{"formula": "rhombohedral Ru2Rh2Co3", "sg": "R3m, #160", "xc": "PET-OMat-S (machine-learned potential)", "volume [Å3/atom]": 13}
{"formula": "monoclinic NaYP2O7", "sg": "P21, #4", "case": "Sb substitutional on P (site 1 of 2), 1 in 8", "xc": "HSE06", "calculated width of the largest electronic gap close to EF [eV]": 5.610, "calculated energy of the lowest unoccupied state relative to the highest occupied state [eV]": 5.610}
{"formula": "tetragonal WCo3Al2", "sg": "P4/mmm, #123", "case": "(101) face, 5.3 Å film", "xc": "HSE06", "density of states N(E) averaged over approximately EF ± 0.2 eV [states/eV per atom]": 0.288}
{"formula": "BaReF6", "sg": "R-3m", "case": "(11-20) surface, 11.2 Å film", "xc": "r2SCAN", "maximum spin magnetic moment on a single atom [μ_B]": 1.762}
{"formula": "tetragonal MgCu2SiS4", "sg": "I-42m, #121", "case": "(100) face, 13.4 Å film", "xc": "r2SCAN", "E_vac − E_CBM [eV]": 4.4}
{"formula": "orthorhombic Y2IrNiAl", "sg": "Imm2, #44", "case": "(100) face, 6.2 Å film", "xc": "HSE06", "density of states N(E) averaged over approximately EF ± 0.2 eV [states/eV per atom]": 0.500}
{"formula": "Mg6Pd2Cu", "sg": "P-3m1", "case": "Au substituting for Cu, 1 in 4", "xc": "PET-OMat-S (machine-learned potential)", "energy of substitution [eV]": -1.1}
{"formula": "Heusler NbCo2Al", "sg": "Fm-3m", "xc": "WC", "density of states N(E) averaged over approximately EF ± 0.4 eV [states/eV per atom]": 0.489, "maximum spin magnetic moment on a single atom [μ_B]": 0.978, "measured": "ordered moment 0.67 μB (for Co)"}
{"formula": "rhombohedral Ag5Cu2", "sg": "R-3m, #166", "case": "(11-20) face, 4.2 Å film", "xc": "PET-OMat-S (machine-learned potential)", "surface energy per unit area [J/m2]": 1.0}
{"formula": "orthorhombic SrFe2NAs", "sg": "Cmcm, #63", "case": "(100) face, 3.9 Å film", "xc": "PBEsol", "calculated band-gap energy [eV]": 0.0}
{"formula": "rhombohedral InTeS2", "sg": "R-3m, #166", "case": "(11-20) face, 13.2 Å film", "xc": "TM", "electron work function [eV]": 4.7}
{"formula": "beta′-MoO3", "sg": "P21/c", "case": "La substituting for Mo (site 2 of 2), 1 in 8", "xc": "SCAN0", "calculated energy of the lowest unoccupied state relative to the highest occupied state [eV]": 2.820, "net spin magnetisation per cell [μ_B]": 3, "maximum spin magnetic moment on a single atom [μ_B]": 0.771}